Computed values

PET-MAD-S 1.6 (machine-learned potential) run on Pt2AgZn (Pmmm), +2% biaxial strain in the (100) plane (remark: without LO-TO splitting) finished: highest phonon wavenumber at q = 0 (without LO–TO splitting) = 180 cm-1
MACE-MPA-0 (machine-learned potential) run on AlBiFe2O6 (R3) (remark: without LO-TO splitting) finished: highest phonon wavenumber at q = 0 (without LO–TO splitting) = 579 cm-1
PET-OMat-S (machine-learned potential) run on Li₃Bi (lithium bismuthide) (#194), ε = +2.4% along [11-20], all other strain components zero (remark: without LO-TO splitting) finished: highest phonon wavenumber at q = 0 (without LO–TO splitting) = 388 cm-1
PBE+D3(BJ) run on α-lanthanum dicarbide (remark: without LO-TO splitting) finished: highest phonon wavenumber at q = 0 (without LO–TO splitting) = 1673 cm-1
LDA run on Ta₂O₅ (tantalum pentoxide) (#139) (remark: without LO-TO splitting) finished: highest phonon wavenumber at q = 0 (without LO–TO splitting) = 1063 cm-1
PET-OMat-S (machine-learned potential) run on Bi₂SbS₃ (#164) (remark: without LO-TO splitting) finished: highest phonon wavenumber at q = 0 (without LO–TO splitting) = 209 cm-1
LDA run on TiSi (titanium monosilicide) (#65), (001)-plane biaxial strain: +3% (remark: without LO-TO splitting) finished: highest phonon wavenumber at q = 0 (without LO–TO splitting) = 366 cm-1
MACE-MPA-0+D3(BJ) (machine-learned potential) run on Mg₂AsCl (#156), +2.4% equibiaxial strain in (0001), other strain components zero (remark: without LO-TO splitting) finished: highest phonon wavenumber at q = 0 (without LO–TO splitting) = 309 cm-1
MACE-MPA-0+D3(BJ) (machine-learned potential) run on Al₄PAs₃ (#25) (remark: without LO-TO splitting) finished: highest phonon wavenumber at q = 0 (without LO–TO splitting) = 404 cm-1
r2SCAN run on Mg5Zn2O7 (C2/m), +4.5% uniaxial strain along [010] (remark: without LO-TO splitting) finished: highest phonon wavenumber at q = 0 (without LO–TO splitting) = 602 cm-1
EAM (force field) run on MoAg (#166) (remark: without LO-TO splitting) finished: highest phonon wavenumber at q = 0 (without LO–TO splitting) = 191 cm-1
PBEsol run on KScMo₂O₈ (potassium scandium molybdate) (#164), at 1.5 GPa (remark: without LO-TO splitting) finished: highest phonon wavenumber at q = 0 (without LO–TO splitting) = 980 cm-1
MACE-MPA-0 (machine-learned potential) run on MgCuZn₂O₄ (#8) (remark: without LO-TO splitting) finished: highest phonon wavenumber at q = 0 (without LO–TO splitting) = 514 cm-1
PBE+D3(BJ) run on GaP (gallium phosphide) (remark: without LO-TO splitting) finished: highest phonon wavenumber at q = 0 (without LO–TO splitting) = 362 cm-1 [measured: highest zone-centre phonon = 367 cm⁻¹ (zinc blende, Raman spectroscopy)]
PBE run on InGaSb₂ (#156) (remark: without LO-TO splitting) finished: highest phonon wavenumber at q = 0 (without LO–TO splitting) = 200 cm-1
PBEsol run on TaNbRu₂ (#99) (remark: without LO-TO splitting) finished: highest phonon wavenumber at q = 0 (without LO–TO splitting) = 219 cm-1
PBEsol run on MgZnO₂ (#166), -4.5% equibiaxial strain in (0001), other strain components zero (remark: without LO-TO splitting) finished: highest phonon wavenumber at q = 0 (without LO–TO splitting) = 602 cm-1
PET-MAD-S 1.6 (machine-learned potential) run on TaGeC₂ (#186) (remark: without LO-TO splitting) finished: highest phonon wavenumber at q = 0 (without LO–TO splitting) = 695 cm-1
PBEsol run on Pb2SeTe (R-3m), at 2 GPa (remark: without LO-TO splitting) finished: highest phonon wavenumber at q = 0 (without LO–TO splitting) = 130 cm-1
PBEsol run on TaNbP₂ (#44), under uniaxial strain of +1% in the [010] direction (remark: without LO-TO splitting) finished: highest phonon wavenumber at q = 0 (without LO–TO splitting) = 399 cm-1
SevenNet-l3i5+D3(BJ) (machine-learned potential) run on In₂PAs (#115) (remark: without LO-TO splitting) finished: highest phonon wavenumber at q = 0 (without LO–TO splitting) = 320 cm-1
MACE-MPA-0 (machine-learned potential) run on Pb3Si (R3m) (remark: without LO-TO splitting) finished: highest phonon wavenumber at q = 0 (without LO–TO splitting) = 259 cm-1
r2SCAN+D3(BJ) run on anti-CdCl2-type Cs2O (R-3m), +1.2% biaxial strain in the (0001) plane (remark: without LO-TO splitting) finished: highest phonon wavenumber at q = 0 (without LO–TO splitting) = 272 cm-1
PBEsol run on cubic perovskite strontium titanate, (001)-plane biaxial strain: +1.5% (remark: without LO-TO splitting) finished: highest phonon wavenumber at q = 0 (without LO–TO splitting) = 536 cm-1 [measured: unstrained SrTiO3 (cubic perovskite, Pm-3m): highest zone-centre phonon = 546 cm⁻¹ (earlier experimental reports)]